PET-OMAD-S (machine-learned potential) predicts that HfZrCSe in P-6m2 has a V/N of 15.7 Å^3/atom.

r2SCAN+D4 gives InAu2Bi in Amm2 (remark: doubtful: it includes the strain energy of another functional's geometry) a formation enthalpy of -0.11 eV/atom.

DFT (r2SCAN) predicts that rutile ruthenium oxide has a V/N of 10.4 Å^3/atom. In the lab, it shows a volume of 10.46 Å³/atom (diffraction).

DFT (r2SCAN) gives In2BrCl in Pmmm (3 + 3 superlattice) (remark: doubtful) an average electron effective mass of 0.28 m_0.

PET-OMat-S (machine-learned potential) gives Ti6TlInN2 in P4/mmm (superlattice with a 1 + 1 repeat) a B_0 of 140 GPa.

hybrid DFT (HSE06) gives Pd3Se in Cmcm a N(E) within ~0.4 eV of E_F of 0.287 states/eV per atom.

DFT (PBEsol) predicts that Ca2SnPbAsP in Pm (superlattice with a 2 + 2 repeat) has a B_0 of 46 GPa.

DFT (PBEsol) predicts that CrHfCN in I-4m2 (superlattice with a 1 + 1 repeat) has a calculated density of 10.32 g/cc, a mean nearest-neighbour distance of 2.118 Å, a lattice constant a of 4.373 Å, a lattice parameter c of 8.632 Å, a mean bond length at the N site for 6-fold coordination of 2.177 Å and a mean bond length at the C site for 6-fold coordination of 2.178 Å.

DFT (PBEsol) predicts that B2 NdCd has a formation enthalpy of -0.29 eV/atom.

DFT (r2SCAN) predicts that magnesium telluride (MgTe) in Fm-3m has a calculated density of 4.804 g/cc, a mean nearest-neighbour distance of 2.972 Å, a lattice constant a of 5.944 Å and a mean bond length at the Mg site for 6-fold coordination of 2.972 Å. In experiments on MgTe (wurtzite, P63mc), the density is 3.85 g/cm³.

DFT (PBEsol) gives BaCuAs in Cmcm a N(E) within ~0.4 eV of E_F of 0.109 states/eV per atom.

DFT (PBEsol) gives ordered Ba2SbAs0.5P0.5Sn in Pm (superlattice with a 1 + 1 repeat) a formation enthalpy of -0.83 eV/atom.

DFT (LDA) predicts that ordered Hf0.5Zr0.5CuSn0.5Si0.5P in Pmm2 (superlattice with a 1 + 1 repeat) has a calculated energy band gap of 0.00 eV.

r2SCAN+D3(BJ) gives ZrTa2MoS8 in Cm a mean bond length at the Ta site for 6-fold coordination of 2.465 Å.

DFT (r2SCAN) predicts that LaCoGe3 in I4mm has a formation enthalpy of -0.59 eV/atom.

DFT (r2SCAN) predicts that an atomically thin sheet of VSe2H has a calculated energy band gap of 1.76 eV.

MVS predicts that 4H-tin(IV) selenide has an average electron effective mass of 0.36 m_0. Experiment gives SnSe2 (P-3m1) an electron mass of 0.4 m_e (single crystal, effective mass, n-type, uncertainty 0.2).

WC predicts that Fe2ZnSi in P4/mmm (remark: doubtful: it includes the strain energy of another functional's geometry) has a formation enthalpy of -0.22 eV/atom.

hybrid DFT (HSE06) gives RbKNb2O6 in Amm2 (2 + 2 superlattice) (remark: doubtful) a hole effective mass (harmonic mean over directions) of 1.561 m_0.

DFT (PBEsol) predicts that CaSn2S3 in P-3m1 has a hole effective mass (harmonic mean over directions) of 0.178 m_0, an arithmetic mean of the Voigt and Reuss shear moduli of 33.63 GPa, a Hill Young's modulus E_H of 85.31 GPa, a stiffness matrix element C11 of 101.6 GPa, a stiffness matrix element C12 of 33.14 GPa and a stiffness matrix element C13 of 47.40 GPa.

DFT (r2SCAN) predicts that BaSrMgZnN in Pmmm (superlattice with a 1 + 1 repeat) has a N(E) within ~0.4 eV of E_F of 0.634 states/eV per atom.

SG4 gives cadmium telluride (CdTe) in P63/mmc a V/N of 27.2 Å^3/atom. When CdTe (F-43m) is measured, the volume is 34.01 Å³/atom (diffraction).

mBEEF gives ordered AgIn0.5Ga0.5O2 in P2/m (superlattice with a 1 + 1 repeat) a hole effective mass (harmonic mean over directions) of 0.750 m_0.

SevenNet-l3i5 (machine-learned potential) predicts that lithium niobate-type magnesium metatitanate has an arithmetic mean of the Voigt and Reuss shear moduli of 65.15 GPa, a Hill Young's modulus E_H of 171.3 GPa, a stiffness matrix element C11 of 283.6 GPa, a stiffness matrix element C12 of 124.1 GPa, a stiffness matrix element C13 of 86.61 GPa and a stiffness matrix element C33 of 238.0 GPa.

PET-OMat-S (machine-learned potential) gives LaCoGe2Si in I4mm a B_0 of 97 GPa.

PET-OMAD-S (machine-learned potential) predicts that MgAu2Al in P63/mmc has a formation enthalpy of -0.53 eV/atom.

DFT (PBEsol) gives delafossite AgAlO2 in R-3m an average electron effective mass of 0.50 m_0.

DFT (LDA) predicts that Ti2CrCo in P4/mmm has a N(E) within ~0.4 eV of E_F of 0.976 states/eV per atom.

AM05 gives ordered Nb3Te0.5S0.5 in Pm-3 (superlattice with a 1 + 1 repeat) a N(E) within ~0.4 eV of E_F of 0.553 states/eV per atom.

SCAN predicts that B27 titanium monosilicide (remark: doubtful: it includes the strain energy of another functional's geometry) has a formation enthalpy of -0.78 eV/atom. Experiment gives it a formation enthalpy of -39.2 kcal/mol (orthorhombic).

SG4 predicts that MgP2 in I4122 has a hole effective mass (harmonic mean over directions) of 0.296 m_0, an arithmetic mean of the Voigt and Reuss shear moduli of 18.77 GPa, a Hill Young's modulus E_H of 49.93 GPa, a stiffness matrix element C11 of 54.25 GPa, a stiffness matrix element C12 of 44.85 GPa and a stiffness matrix element C13 of 37.73 GPa.

MGGAC predicts that strontium trisulfide (SrS3) in Aea2 has a calculated energy band gap of 1.90 eV.